{"compound": "trigonal GeAs₄STe₆", "space_group": "P3̄m1", "system": "(0001) in-plane biaxial strain of +1.5%", "method": "r2SCAN+rVV10", "lattice constant a [Å]": 4.073, "lattice parameter c [Å]": 22.66, "ρ [g/cm^3]": 5.967, "mean nearest-neighbour (NN) spacing [Å]": 2.843, "min. Te–1NN distance [Å]": 2.827, "largest Te–ligand distance in the first coordination shell [Å]": 3.002}
{"compound": "trigonal WInO₄", "space_group": "P3̄m1", "method": "DFT-HSE06", "lattice constant a [Å]": 5.895, "lattice parameter c [Å]": 7.570, "ρ [g/cm^3]": 5.287, "mean nearest-neighbour (NN) spacing [Å]": 1.903, "min. W–1NN distance [Å]": 1.736, "largest W–ligand distance in the first coordination shell [Å]": 1.789}
{"compound": "trigonal CaEu₂Al₆Ge₆", "space_group": "P3̄1m", "method": "DFT-PBEsol", "lattice constant a [Å]": 7.269, "lattice parameter c [Å]": 6.980, "ρ [g/cm^3]": 4.896, "mean nearest-neighbour (NN) spacing [Å]": 2.634, "min. Al–1NN distance [Å]": 2.538, "largest Al–ligand distance in the first coordination shell [Å]": 2.611}
{"compound": "orthorhombic SrZrO₃", "space_group": "Pnma", "system": "(100) in-plane biaxial strain of +1%", "method": "DFT-HSE06", "lattice constant a [Å]": 5.784, "b-axis lattice constant [Å]": 8.273, "lattice parameter c [Å]": 5.837, "ρ [g/cm^3]": 5.395, "mean nearest-neighbour (NN) spacing [Å]": 2.190, "min. Sr–1NN distance [Å]": 2.550, "experiment": "SrZrO3 (perovskite, Pnma): a = 4.101 Å (on the paper's own axes); unstrained SrZrO3 (Pnma): density 5.48 g/cm³"}
{"compound": "orthorhombic Bi₂GeO₅", "space_group": "Cmc2₁", "system": "uniaxial strain ε = -2.4% along [010]", "method": "DFT-r2SCAN", "lattice constant a [Å]": 15.91, "b-axis lattice constant [Å]": 5.389, "lattice parameter c [Å]": 5.407, "ρ [g/cm^3]": 8.176, "mean nearest-neighbour (NN) spacing [Å]": 1.962, "min. O–1NN distance [Å]": 1.734, "experiment": "Bi2GeO5 (Cmc21): a = 15.667, b = 5.493, c = 5.376 Å (diffraction, on the paper's own axes)"}
{"compound": "orthorhombic Fe₃B", "space_group": "Pnma", "system": "(010) in-plane biaxial strain of -1%", "method": "DFT-PBEsol", "lattice constant a [Å]": 5.192, "b-axis lattice constant [Å]": 6.583, "lattice parameter c [Å]": 4.277, "ρ [g/cm^3]": 8.103, "mean nearest-neighbour (NN) spacing [Å]": 2.036, "min. Fe–1NN distance [Å]": 2.025, "experiment": "Fe3B (Pnma): a = 5.43, b = 6.66, c = 4.45 Å (polycrystal, X-ray and electron diffraction, on the paper's own axes); unstrained Fe3B (tetragonal, I-4): density 7.3 g/cm³"}
{"compound": "tetragonal LaCoGeN", "space_group": "P4/nmm", "method": "DFT-r2SCAN", "lattice constant a [Å]": 3.854, "lattice parameter c [Å]": 8.532, "ρ [g/cm^3]": 7.454, "mean nearest-neighbour (NN) spacing [Å]": 2.148}
{"compound": "monoclinic C₈H₁₈N₄O₆", "space_group": "P2₁/c", "system": "under 2 GPa", "method": "r2SCAN+D3(BJ)", "lattice constant a [Å]": 7.477, "b-axis lattice constant [Å]": 6.246, "lattice parameter c [Å]": 12.19, "ρ [g/cm^3]": 1.673, "mean nearest-neighbour (NN) spacing [Å]": 1.124, "min. H–1NN distance [Å]": 1.017, "experiment": "C8H18N4O6 (P21/c): a = 7.794, b = 6.448, c = 13.655 Å (200 K, X-ray diffraction, on the paper's own axes)"}